- CaF2-type nickel disilicide: PBE lattice constant a 5.451 Å, density 4.712 g/cm³, mean distance to the nearest neighbour 2.360 Å, shortest distance from Ni to another atom 2.360 Å [lab value: a = 5.41 Å (C1 (CaF2 type)), density 4.89 g/cm³ (cubic)]
- trigonal Ga₃InSe₄ (No. 156), -1.5% axial strain in the [112̄0] direction: PBE+D3(BJ) lattice constant a 3.833 Å, lattice constant c 16.12 Å, density 5.229 g/cm³, mean distance to the nearest neighbour 2.511 Å, shortest distance from Se to its first shell of neighbours 2.488 Å, longest distance from Se to its first shell of neighbours 2.614 Å
- rhombohedral Mo₂Ti₂C₃ (No. 160): PBEsol lattice constant a 3.017 Å, lattice constant c 29.69 Å, density 6.890 g/cm³, mean distance to the nearest neighbour 2.111 Å, shortest distance from Mo to its first shell of neighbours 2.135 Å, longest distance from Mo to its first shell of neighbours 2.207 Å
- monoclinic SiGe₃O₈ (No. 5): PBEsol lattice constant a 7.066 Å, lattice constant b 7.058 Å, lattice constant c 7.091 Å, density 3.511 g/cm³, mean distance to the nearest neighbour 1.700 Å, β of the conventional cell 90.05 °
- dreyerite (bismuth vanadate), (001) in-plane biaxial strain of +1.2%: PBE lattice constant a 7.483 Å, lattice constant c 6.430 Å, density 5.976 g/cm³, mean distance to the nearest neighbour 1.852 Å, shortest distance from Bi to its first shell of neighbours 2.454 Å, longest distance from Bi to its first shell of neighbours 2.508 Å [lab value: unstrained BiVO4 (I41/amd): a = 7.307, c = 6.466 Å; unstrained BiVO4 (dreyerite, I41/amd): density 6.25 g/cm³ (X-ray)]
- monoclinic TiZrHfSiO₈ (No. 3), (100) in-plane biaxial strain of +1%: r2SCAN lattice constant a 5.338 Å, lattice constant b 5.471 Å, lattice constant c 5.624 Å, density 5.450 g/cm³, mean distance to the nearest neighbour 1.884 Å, shortest distance from O to its first shell of neighbours 1.798 Å
- tetragonal Zr₂ScC₃ (No. 139), (110) in-plane biaxial strain of +4.5%: LDA lattice constant a 3.308 Å, lattice constant c 14.46 Å, density 5.539 g/cm³, mean distance to the nearest neighbour 2.265 Å, shortest distance from Zr to its first shell of neighbours 2.265 Å, longest distance from Zr to its first shell of neighbours 2.412 Å
- rhombohedral Ir₃La (No. 166): r2SCAN lattice constant a 5.392 Å, lattice constant c 26.59 Å, density 15.97 g/cm³, mean distance to the nearest neighbour 2.751 Å, shortest distance from La to its first shell of neighbours 3.113 Å, longest distance from La to its first shell of neighbours 3.709 Å [lab value: a = 5.32, c = 26.34 Å (rhombohedral PuNi3 type, hexagonal setting, diffraction)]